BaLi4P2 [I41/amd, tetragonal], (110)-oriented surface, 6.6 Å thick film by DFT-PBEsol => electron affinity 2.18 eV
C40 tantalum disilicide, (0001)-oriented surface, 4.4 Å thick film by SevenNet-l3i5 (machine-learned potential) => specific surface energy 1.60 J/m2
WRuN [P4/nmm], (100) surface, 5.7 Å film by vdW-DF-C09 (remark: doubtful: the cells may differ in a second way, such as a distortion that only some of them made, so their differences needn't come from the stated change) => WF 4.91 eV
2H-tungsten(IV) selenide, biaxially strained by +1% in the (0001) plane by PBE+D3(BJ) => calculated maximum gap around the Fermi energy 0.858 eV, calculated E_gap (HOMO-LUMO) 0.858 eV [observed: unstrained WSe2 (2H, P63/mmc): band gap 1.3 eV (time-resolved ARPES)]